Computed values

Calculations on KBiSSe (R3m) (R3m order with 33% unlike pairs) with PBEsol yield an average volume per atom of 28.1 Å³/atom. With SevenNet-l3i5 (machine-learned potential), we obtain for UNiGa$_{5}$ (#123) (remark: not the ground state) an average volume per atom of 17.6 Å³/atom. Experimentally, it has a volume of 17.32 Å³/atom (diffraction). Calculations on Au$_{2}$CuTiTe$_{4}$ (#121) with r²SCAN yield an average volume per atom of 29.1 Å³/atom. With PBEsol, we obtain for Mg3MoN3 (Cmcm) an average volume per atom of 11.5 Å³/atom. With PET-OMat-S (machine-learned potential), we obtain for Ru$_{6}$Cu$_{2}$IrCo$_{6}$ (#8) (remark: not the ground state) an average volume per atom of 12.6 Å³/atom. With PBEsol, we obtain for LaPdAl (#187) an average volume per atom of 22.8 Å³/atom. Calculations on TiPt$_{5}$P (#123) (+3% biaxial strain in the (001) plane) with r²SCAN yield an average volume per atom of 15.6 Å³/atom. Calculations on Co$_{2}$AuSn (#123) (-2% biaxial strain in the (100) plane) with LDA yield an average volume per atom of 13.4 Å³/atom. With PBEsol, we obtain for CrCo (#62) an average volume per atom of 10.5 Å³/atom. With r²SCAN+rVV10, we obtain for Sr$_{3}$Pt (#182) an average volume per atom of 41.7 Å³/atom. With PBEsol, we obtain for epsilon-Bi$_{2}$O$_{3}$ an average volume per atom of 17.5 Å³/atom. As measured, Bi2O3 (Pccn) has a volume of 17.62 Å³/atom (293 K, diffraction). Calculations on Ni$_{3}$Sn$_{4}$ (#12) with N12 yield an average volume per atom of 17.3 Å³/atom. Measurements on it find a volume of 17.86 Å³/atom (diffraction). Calculations on Na$_{2}$Ge$_{4}$O$_{9}$ (#29) with PBEsol yield an average volume per atom of 12.3 Å³/atom. Experiment gives Na2Ge4O9 (P-3c1) a volume of 11.96 Å³/atom (295 K, diffraction). Calculations on C$_{7}$H$_{4}$Cl$_{2}$O (#4) with r²SCAN+rVV10 yield an average volume per atom of 12.0 Å³/atom. As measured, C7H4Cl2O (P21) has a volume of 12.56 Å³/atom (120 K, diffraction). Calculations on KScO$_{2}$ (#194) (at 10 GPa) with PBEsol yield an average volume per atom of 12.5 Å³/atom. With EAM (force field), we obtain for Fe$_{6}$Co (#166) (at 1.5 GPa) an average volume per atom of 11.5 Å³/atom. Calculations on Fe$_{4}$Co$_{2}$SiGe (#115) with PET-OMat-S (machine-learned potential) yield an average volume per atom of 11.4 Å³/atom. With r²SCAN, we obtain for rock-salt PbSe (#225) (at 2 GPa) an average volume per atom of 28.5 Å³/atom. In the lab, PbSe (Fm-3m) at ambient pressure shows a volume of 28.67 Å³/atom (298 K, diffraction). Calculations on Al$_{2}$PAs (#160) (-0.8% biaxial strain in the (10-10) plane) with r²SCAN yield an average volume per atom of 21.4 Å³/atom. Calculations on Ir$_{2}$VAl (#225) with LDA yield an average volume per atom of 13.5 Å³/atom. Calculations on Ta$_{2}$Se$_{3}$ (#11) (+1.5% uniaxial strain along [100]) with HSE06 yield an average volume per atom of 20.1 Å³/atom. Calculations on Pt$_{3}$Pd$_{2}$Cu (#164) (at 3 GPa) with PBEsol yield an average volume per atom of 14.1 Å³/atom. Calculations on Mn2Ga5 (P4/mbm) (at 12 GPa) with PBEsol yield an average volume per atom of 13.2 Å³/atom. In the lab, Mn2Ga5 (P4/mbm) at ambient pressure shows a volume of 15.19 Å³/atom (293 K, diffraction). With LDA, we obtain for simple cubic Si an average volume per atom of 15.8 Å³/atom. In experiments on Si (Fd-3m), the volume is 20.02 Å³/atom (298 K, diffraction). Calculations on B20 PtAl with HSEsol yield an average volume per atom of 14.2 Å³/atom. Calculations on Rb$_{2}$InAsBr$_{6}$ (#148) with r²SCAN yield an average volume per atom of 35.5 Å³/atom. Calculations on Ge6SSe3Te2 (P3m1) with PBEsol yield an average volume per atom of 22.7 Å³/atom. With r²SCAN, we obtain for La$_{2}$Cu$_{4}$GeSb$_{3}$ (#115) an average volume per atom of 20.9 Å³/atom. Calculations on Hf$_{2}$Ni$_{2}$Au (#127) (-3% biaxial strain in the (100) plane) with HSE06 yield an average volume per atom of 15.3 Å³/atom. Calculations on MnB4 (Immm) (+1% biaxial strain in the (001) plane) with PET-OMat-S (machine-learned potential) yield an average volume per atom of 7.4 Å³/atom. When unstrained MnB4 (C2/m) is measured, the volume is 7.33 Å³/atom (diffraction). Calculations on ZrPd$_{2}$NiSi$_{4}$ (#6) with MACE-MPA-0 (machine-learned potential) yield an average volume per atom of 14.8 Å³/atom. With PBEsol, we obtain for YFeB (#129) (+1% biaxial strain in the (001) plane) an average volume per atom of 15.7 Å³/atom.